Simulation summary

Mn4 Re12 Ru12 Ti1 in I-43m by DFT-PBE -> V/N 14.8 Å3/atom
MgZnO2 in P3m1 by DFT (LDA) -> V/N 11.4 Å3/atom
Br4 Cs1 I2 Na1 Pd1 in I-4m2, pressurized to 6 GPa by DFT-r2SCAN -> V/N 28.2 Å3/atom
Al1 Au1 O6 Zr2 in Pmm2, pressurized to 5 GPa by MACE-MPA-0 (machine-learned potential) -> V/N 13.4 Å3/atom
tin monoxide in Fm-3m by DFT-PBEsol -> V/N 15.9 Å3/atom; vs measured: SnO (P4/nmm): volume = 18.13 Å³/atom (296 K, diffraction)
hexagonal diamond Si in P63/mmc, -2.25% biaxial strain in the (0001) plane by SCC-DFTB (tight binding) -> V/N 19.7 Å3/atom; vs measured: unstrained Si (Fd-3m): volume = 20.02 Å³/atom (300 K, diffraction)
selenium in C2/m by PET-MAD-S 1.6 (machine-learned potential) -> V/N 23.3 Å3/atom; vs measured: Se (P21/c): volume = 30.28 Å³/atom (diffraction)
NbZrGe2Si8 in Amm2 by MACE-MPA-0 (machine-learned potential) -> V/N 17.0 Å3/atom
La1 Mn1 Pb2 in I4/mmm by PET-OMat-S (machine-learned potential) (remark: not the ground state) -> V/N 27.7 Å3/atom
Al1 In3 N6 Sc2 in Cm, (001) biaxial strain, ε = -3.6% by MACE-MPA-0 (machine-learned potential) -> V/N 12.2 Å3/atom
In3 La1 in Pm-3m by DFT-PBEsol -> V/N 26.2 Å3/atom
ordered Cd$_{0.75}$Zn$_{0.25}$Te in P-43m by Stillinger-Weber (force field) -> V/N 32.5 Å3/atom
As1 Ca2 H1 in P-6m2, pressurized to 6 GPa by SCAN -> V/N 25.0 Å3/atom
Bi1 O6 Pb1 Sr1 Ta1 in Amm2, Amm2-type order, 100% pairs of dissimilar atoms by SevenNet-0 (machine-learned potential) -> V/N 17.6 Å3/atom
ordered W$_{0.75}$Mo$_{0.25}$O$_3$ in Pmm2 by PET-OMat-S (machine-learned potential) -> V/N 14.3 Å3/atom
Si8C5Ge3 in Cm, -2.4% uniaxial strain along [001] by DFT-r2SCAN -> V/N 13.5 Å3/atom
Al1 Ga1 Mg1 O4 in R3m by DFT-r2SCAN -> V/N 10.3 Å3/atom
Co1 Fe2 Ni1 in P4/mmm, (001) biaxial strain, ε = -1.5% by MEAM (force field) -> V/N 11.5 Å3/atom
Ta2SnS6 in C2/m by PBE+D3(BJ) -> V/N 19.8 Å3/atom
ordered SrHf$_{0.5}$Zr$_{0.5}$O$_3$ in P4/mcc by DFT-PBE -> V/N 14.1 Å3/atom
AlSc4N5 in I4/m by PET-MAD-S 1.6 (machine-learned potential) -> V/N 10.7 Å3/atom
Mo3 Re1 S6 Se2 in P-6m2, +1.5% strain applied along the [1-100] axis by PBE+D3(BJ) -> V/N 18.0 Å3/atom
ordered Ga$_2$Sb$_{0.5}$P$_{1.5}$As in Cm, (001) biaxial strain, ε = -1% by DFT-PBEsol -> V/N 22.4 Å3/atom
AgAuCd2Bi2 in R3m, -0.5% biaxial strain in the (0001) plane by DFT-PBE -> V/N 26.4 Å3/atom
ordered Zn$_{0.75}$Cd$_{0.25}$S$_{0.5}$Se$_{0.25}$Te$_{0.25}$ in Cm by DFT-PBEsol -> V/N 23.4 Å3/atom
NiAs-type nickel(II) telluride in P6$_3$/mmc, (0001) biaxial strain, ε = -0.5% by DFT (LDA) -> V/N 17.5 Å3/atom; vs measured: unstrained NiTe (P63/mmc): volume = 18.15 Å³/atom (diffraction)
ordered Sn$_{0.25}$Ge$_{0.75}$ in R3m by GFN1-xTB (tight binding) -> V/N 26.2 Å3/atom
Co1 Ni2 Si6 in P-3m1 by DFT-PBE -> V/N 13.2 Å3/atom
As3 Cl1 I2 Sn6 in C2/m, pressurized to 0.5 GPa by PET-OMat-S (machine-learned potential) -> V/N 30.1 Å3/atom
dinickel germanide in P6$_3$/mmc by BLYP -> V/N 12.7 Å3/atom
N3 Nb1 Ta2 in P-6, (0001) biaxial strain, ε = -1.2% by DFT-PBE -> V/N 11.4 Å3/atom
ordered Al$_{0.5}$In$_{0.5}$N in R-3m, +1.5% strain applied along the [0001] axis by DFT (LDA) -> V/N 10.3 Å3/atom